First-principles data

| Crystal | Symmetry | Theory | Elastic constant C33 [GPa] | Elastic constant C44 [GPa] | Elastic constant C66 [GPa] | lab value |
|---|---|---|---|---|---|---|
| rock-salt europium(II) sulfide | Fm-3m | PBEsol | 164 | 30.1 | 30.1 | C44 27.3 GPa (NaCl type, single crystal) |
| 211 MAX phase Ta2AlC | - | r2SCANh | 357 | 164 | 105 | - |
| filled skutterudite CeOs4P12 | - | r2SCAN | 371 | 130 | 130 | - |
| EuO | Fm-3m | PBEsol | 239 | 58.7 | 58.7 | C44 54.2 GPa (single crystal, 78 K, ultrasonic velocities) |
| chalcopyrite copper indium diselenide | I-42d | r2SCANh | 82.4 | 34.5 | 33.9 | - |
| cyanospinel potassium tetracyanocadmate | - | BLYP | 19.2 | 3.3 | 3.3 | - |
| LaCOB | Cm | revPBE+D3 | 148 | 29.6 | 45.3 | - |
| trippkeite copper(II) metaarsenite | - | r2SCANh | 176 | 19.2 | 26.2 | - |